First-principles data

Experimentally, the (10-10) surface of ZnO (P63mc) has an ionisation energy of 7.82 eV ((10-10) face). HSE06@PBE predicts that the (10-10) surface plane of zinc monoxide (5.7 Å film) has a VBM depth below vacuum of 7.40 eV. PBEsol predicts that the (001) surface of Mg2ZnO3 (space group Immm) (4.5 Å film) has a VBM depth below vacuum of 3.89 eV. PBE gives the (10-10) surface of w-BN (space group P63mc) (8.8 Å film) a VBM depth below vacuum of 6.34 eV. PBE gives the (110) surface of RbKBrI (space group P4/mmm) (3.5 Å film) a VBM depth below vacuum of 5.58 eV. PW91 gives the (11-20) surface plane of Cd2ZnTe3 (space group P3m1, #156) (4.5 Å film) a VBM depth below vacuum of 5.33 eV. r2SCAN gives the (10-10) surface of CrF3 (space group R-3c) (4.3 Å film) a VBM depth below vacuum of 8.06 eV. LDA predicts that a two-dimensional crystal of SnBiSbSe4 (space group R3m, #160) (2 layers) (remark: doubtful) has a VBM depth below vacuum of 5.40 eV. LDA predicts that a neutral Te-on-Se antisite in a sheet of Sb2SeTe2 (35-atom cell) (remark: doubtful) has a VBM depth below vacuum of 5.45 eV.